DFT results

* W2MoN6 in No. 21, at 0.5 GPa: r2SCAN lattice constant a 5.798 Å, lattice constant b 10.02 Å, lattice constant c 6.377 Å, density 4.911 g/cm³, mean distance to the nearest neighbour 1.837 Å, shortest distance from Mo to its first shell of neighbours 1.833 Å
* GaAl2BP4 in Pmm2: r2SCAN lattice constant a 3.673 Å, lattice constant b 7.405 Å, lattice constant c 5.302 Å, density 2.975 g/cm³, mean distance to the nearest neighbour 2.182 Å, shortest distance from P to its first shell of neighbours 2.007 Å
* ZnTeO4 in No. 13, at 8 GPa: HSE06 lattice constant a 4.628 Å, lattice constant b 5.561 Å, lattice constant c 4.972 Å, density 6.682 g/cm³, mean distance to the nearest neighbour 1.893 Å, shortest distance from Zn to its first shell of neighbours 1.992 Å
* Ga2CrO4 in No. 164: rVV10 lattice constant a 3.212 Å, lattice constant c 9.417 Å, density 5.043 g/cm³, mean distance to the nearest neighbour 1.954 Å
* GeSi5 in P3m1, at 0.5 GPa: r2SCAN lattice constant a 3.865 Å, lattice constant c 9.458 Å, density 2.892 g/cm³, mean distance to the nearest neighbour 2.356 Å, shortest distance from Si to its first shell of neighbours 2.345 Å, longest distance from Si to its first shell of neighbours 2.398 Å
* ZnSb2S in No. 160: r²SCAN+D3(BJ) lattice constant a 3.963 Å, lattice constant c 24.13 Å, density 5.176 g/cm³, mean distance to the nearest neighbour 2.569 Å, mean distance from S to its 3 nearest neighbours 2.321 Å
* Hf2CuIn in P4/mmm: r2SCAN lattice constant a 3.097 Å, lattice constant c 7.890 Å, density 11.74 g/cm³, mean distance to the nearest neighbour 2.870 Å
* Ni2Al3 in No. 71: r2SCAN lattice constant a 2.800 Å, lattice constant b 3.632 Å, lattice constant c 12.79 Å, density 5.065 g/cm³, mean distance to the nearest neighbour 2.417 Å; vs lab value: Ni2Al3 (P-3m1): density 4.9 g/cm³
* InCu2BS4 in No. 82: HSE06 lattice constant a 5.265 Å, lattice constant c 10.22 Å, density 4.468 g/cm³, mean distance to the nearest neighbour 2.108 Å
* TaK3SeTe3 in No. 160, +0.8% uniaxial strain along [1-100]: HSE06 lattice constant a 12.34 Å, lattice constant c 7.098 Å, density 4.077 g/cm³, mean distance to the nearest neighbour 2.808 Å, shortest distance from K to its first shell of neighbours 3.272 Å, longest distance from K to its first shell of neighbours 3.692 Å
* CaSrRa2Br8 in No. 12, +2% uniaxial strain along [010]: r2SCAN lattice constant a 17.44 Å, lattice constant b 5.527 Å, lattice constant c 9.256 Å, density 4.598 g/cm³, mean distance to the nearest neighbour 3.154 Å, shortest distance from Sr to its first shell of neighbours 3.119 Å
* Zr2N2Se in No. 194: HSE06 lattice constant a 3.638 Å, lattice constant c 13.20 Å, density 6.353 g/cm³, mean distance to the nearest neighbour 2.295 Å, shortest distance from Zr to its first shell of neighbours 2.143 Å, longest distance from Zr to its first shell of neighbours 2.163 Å; vs lab value: a = 3.64, c = 13.164 Å
* ordered Mg0.8Zn0.2Se in No. 160, at 1.5 GPa: r2SCAN lattice constant a 4.123 Å, lattice constant c 50.67 Å, density 3.722 g/cm³, mean distance to the nearest neighbour 2.513 Å, shortest distance from Mg to its first shell of neighbours 2.531 Å, longest distance from Mg to its first shell of neighbours 2.555 Å
* CsCl-type cobalt aluminide: r2SCAN lattice constant a 2.821 Å, density 6.354 g/cm³, mean distance to the nearest neighbour 2.443 Å, mean distance from Co to its 8 nearest neighbours 2.443 Å; vs lab value: a = 2.863 Å (B2), density 6.14 g/cm³ (B2, from lattice parameters)
* SnSe2 in R-3m: r²SCAN+rVV10 lattice constant a 3.824 Å, lattice constant c 19.02 Å, density 5.720 g/cm³, mean distance to the nearest neighbour 2.711 Å, shortest distance from Se to its first shell of neighbours 2.711 Å, longest distance from Se to its first shell of neighbours 2.711 Å; vs lab value: SnSe2 (trigonal, P-3m1): density 6.01 g/cm³
* MgCdZn3S5 in R3m: PBEsol lattice constant a 3.883 Å, lattice constant c 48.05 Å, density 3.916 g/cm³, mean distance to the nearest neighbour 2.350 Å, shortest distance from S to its first shell of neighbours 2.309 Å, longest distance from S to its first shell of neighbours 2.508 Å
* dizirconium silicide in No. 140: r2SCAN lattice constant a 6.632 Å, lattice constant c 5.292 Å, density 6.008 g/cm³, mean distance to the nearest neighbour 2.768 Å; vs lab value: a = 6.568 Å (CuAl2 type), density 6.04 g/cm³ (Al2Cu type)
* TiTa2SiC4 in No. 156: r2SCAN lattice constant a 3.290 Å, lattice constant c 11.04 Å, density 7.798 g/cm³, mean distance to the nearest neighbour 1.992 Å
* CoNi2Ga3 in P4/mmm: r2SCAN lattice constant a 2.813 Å, lattice constant c 8.937 Å, density 9.050 g/cm³, mean distance to the nearest neighbour 2.480 Å, shortest distance from Co to its first shell of neighbours 2.472 Å, longest distance from Co to its first shell of neighbours 2.472 Å
* GeSbTe3 in P21/m: r²SCAN+rVV10 lattice constant a 7.069 Å, lattice constant b 4.112 Å, lattice constant c 10.41 Å, density 6.333 g/cm³, mean distance to the nearest neighbour 2.874 Å, β of the conventional cell 90.77 °
* NbTaMg4N6 in No. 8: r2SCAN lattice constant a 5.953 Å, lattice constant b 10.13 Å, lattice constant c 5.240 Å, density 4.785 g/cm³, mean distance to the nearest neighbour 1.975 Å, β of the conventional cell 90.02 °
* CrNb6 in No. 12, +1% uniaxial strain along [100]: r2SCAN lattice constant a 10.34 Å, lattice constant b 3.228 Å, lattice constant c 7.256 Å, density 8.448 g/cm³, mean distance to the nearest neighbour 2.740 Å, shortest distance from Nb to its first shell of neighbours 2.722 Å
* GaAl2MoSc2 in No. 12: r2SCAN lattice constant a 9.205 Å, lattice constant b 5.336 Å, lattice constant c 5.333 Å, density 4.811 g/cm³, mean distance to the nearest neighbour 2.794 Å, β of the conventional cell 125.3 °
* fluorite-type In2Au: r2SCAN lattice constant a 6.574 Å, density 9.971 g/cm³, mean distance to the nearest neighbour 2.847 Å, mean distance from In to its 4 nearest neighbours 2.847 Å; vs lab value: a = 6.515 Å (fluorite type), density 10.3 g/cm³
* Cs2AuH5 in I4mm: HSE06 lattice constant a 6.309 Å, lattice constant c 9.457 Å, density 4.127 g/cm³, mean distance to the nearest neighbour 2.058 Å
* NiAs-type barium oxide: r2SCAN lattice constant a 3.787 Å, lattice constant c 6.617 Å, density 6.197 g/cm³, mean distance to the nearest neighbour 2.742 Å, mean distance from Ba to its 6 nearest neighbours 2.742 Å; vs lab value: BaO (halite, Fm-3m): density 6.09 g/cm³ (calculated from molar volume)
* Sn2Si3C4Ge in No. 160, at 3 GPa: r2SCAN lattice constant a 3.393 Å, lattice constant c 42.75 Å, density 5.171 g/cm³, mean distance to the nearest neighbour 1.998 Å, shortest distance from Sn to its first shell of neighbours 2.117 Å, longest distance from Sn to its first shell of neighbours 2.209 Å
* AlGa3As3Sb in No. 160: r2SCAN lattice constant a 4.095 Å, lattice constant c 40.15 Å, density 4.979 g/cm³, mean distance to the nearest neighbour 2.475 Å
* InGa3Se4Te2 in Cm: HSE06 lattice constant a 13.26 Å, lattice constant b 4.062 Å, lattice constant c 11.95 Å, density 5.075 g/cm³, mean distance to the nearest neighbour 2.453 Å, β of the conventional cell 114.5 °
* PdRuLa2 in No. 38: r2SCAN lattice constant a 4.574 Å, lattice constant b 4.152 Å, density 8.248 g/cm³
* Cr2MnSe4 in No. 2, -1% biaxial strain in the (001) plane: PBEsol lattice constant a 3.537 Å, lattice constant b 6.171 Å, lattice constant c 6.808 Å, density 6.163 g/cm³, mean distance to the nearest neighbour 2.486 Å, shortest distance from Mn to its first shell of neighbours 2.548 Å
* AgScBaS2Se in No. 63, at 2 GPa: r2SCAN lattice constant a 4.013 Å, lattice constant b 13.68 Å, lattice constant c 10.14 Å, density 5.166 g/cm³, mean distance to the nearest neighbour 2.626 Å, shortest distance from Se to its first shell of neighbours 2.569 Å